DFT results

In the lab, GeO2 (P42/mnm) at ambient pressure shows a volume of 9.20 Å³/atom (diffraction). Calculations on rutile GeO2 in P4_2/mnm, no. 136 (at 2.5 GPa) with PBE+D3 yield a volume of 9.6 Å³ per atom. Calculations on AsBInP in Pmn2_1, no. 31 with PBEsol yield a volume of 18.7 Å³ per atom. Calculations on Ga3AlSb4 in P-4m2 with r2SCAN+D3(BJ) yield a volume of 28.6 Å³ per atom. When PbSe2Ta (P-6m2) is measured, the volume is 23.96 Å³/atom (diffraction). With rev-vdW-DF2, we obtain for PbSe2Ta in P-6m2, no. 187 a volume of 25.0 Å³ per atom. As measured, AsGa (F-43m) has a volume of 22.59 Å³/atom (diffraction). Calculations on rock salt AsGa with GFN1-xTB (tight binding) yield a volume of 19.7 Å³ per atom. Measurements on unstrained CaO3Ti (I4/mcm) find a volume of 11.76 Å³/atom (298 K, diffraction). Calculations on tetragonal CaO3Ti perovskite (biaxially strained by +2% in the (001) plane) with PET-MAD-S 1.6 (machine-learned potential) yield a volume of 11.5 Å³ per atom. Experiment gives unstrained NiSi2 (Fm-3m) a volume of 13.17 Å³/atom (diffraction). With PET-OMAD-S (machine-learned potential), we obtain for NiSi2 in Fm-3m, no. 225 (uniaxial strain ε = -1% along [111]) a volume of 13.0 Å³ per atom. In experiments on unstrained Cs2SnCl6 (Fm-3m), the volume is 30.77 Å³/atom (diffraction). Calculations on vacancy-ordered double perovskite Cs2SnCl6 in Fm-3m (+1% biaxial strain in the (001) plane) with PBE yield a volume of 34.7 Å³ per atom. Experiment gives Ba2Cu3O7Y (Pmmm) a volume of 13.24 Å³/atom (diffraction). Calculations on orthorhombic Ba2Cu3O7Y with rSCAN yield a volume of 13.2 Å³ per atom. With PET-OMat-S (machine-learned potential), we obtain for YScN2 in P4/mmm a volume of 13.2 Å³ per atom. Calculations on GeSi4Sn3 in Cm, no. 8 (biaxially strained by -1.2% in the (001) plane) with r²SCAN yield a volume of 25.3 Å³ per atom. Calculations on CoEr2Ge3Ho in C2/m, no. 12 with PBE yield a volume of 20.3 Å³ per atom. With PET-OMAD-S (machine-learned potential), we obtain for Zr3TiNb2N6 in Pm (+2% uniaxial strain along [100]) a volume of 11.0 Å³ per atom. With PBE, we obtain for Cd2HgS6Zn3 in P3m1, no. 156 a volume of 23.4 Å³ per atom. Experimentally, SiO2 (P3221) at ambient pressure has a volume of 12.56 Å³/atom (diffraction). With CHGNet 0.3.0 (machine-learned potential), we obtain for SiO2 in I41/amd (at 9 GPa) a volume of 8.3 Å³ per atom. With PBE, we obtain for alpha-CaGe2 a volume of 24.2 Å³ per atom. With PBEsol, we obtain for SnGeSi4 in Imm2 a volume of 22.6 Å³ per atom. Calculations on TaNbAsP in Imm2 (-1.5% uniaxial strain along [100]) with PET-MAD-S 1.6 (machine-learned potential) yield a volume of 16.6 Å³ per atom. Calculations on NbO4Sc in I4_1/a, no. 88 (at 5 GPa) with PET-OMat-S (machine-learned potential) yield a volume of 11.0 Å³ per atom. Measurements on LiAu3 (Pm-3m) find a volume of 15.68 Å³/atom (diffraction). Calculations on LiAu3 in I4/mmm with r²SCAN yield a volume of 16.4 Å³ per atom. With PBE, we obtain for LuCuNBr in P3m1 a volume of 19.0 Å³ per atom. With LDA, we obtain for O9Pb3TiZr2 in Cmmm, no. 65 (at 12 GPa) a volume of 12.4 Å³ per atom. Calculations on SnSi2 in P-3m1 with LDA yield a volume of 23.3 Å³ per atom. In the lab, CrN (Fm-3m) shows a volume of 8.92 Å³/atom (diffraction). With PET-OMat-S (machine-learned potential), we obtain for CrN in I4/mmm, no. 139 a volume of 8.8 Å³ per atom. Calculations on Co2HfGa2 in I4/mmm (+2% uniaxial strain along [001]) with SevenNet-l3i5 (machine-learned potential) yield a volume of 14.7 Å³ per atom. Calculations on Mg4O7Zn3 in R3m, no. 160 (at 8 GPa) with CHGNet 0.3.0 (machine-learned potential) yield a volume of 9.4 Å³ per atom. With revPBE, we obtain for Hf2S8TiZr in P-42m, no. 111 a volume of 20.4 Å³ per atom. With r2SCAN+D4, we obtain for CeO6Th2 in Immm, no. 71 a volume of 14.2 Å³ per atom. Calculations on Cl6LiRb2Rh in P-3m1, no. 164 with PET-MAD-S 1.6 (machine-learned potential) yield a volume of 25.3 Å³ per atom. With PBEsol, we obtain for GeO4Si in C2, no. 5 a volume of 15.6 Å³ per atom. Calculations on SSb2Te2 in P3m1, no. 156 (biaxially strained by -2.4% in the (0001) plane) with PBE+D3(BJ) yield a volume of 27.8 Å³ per atom. With SevenNet-l3i5 (machine-learned potential), we obtain for Co4GeSi in Pmc2_1, no. 26 a volume of 11.1 Å³ per atom.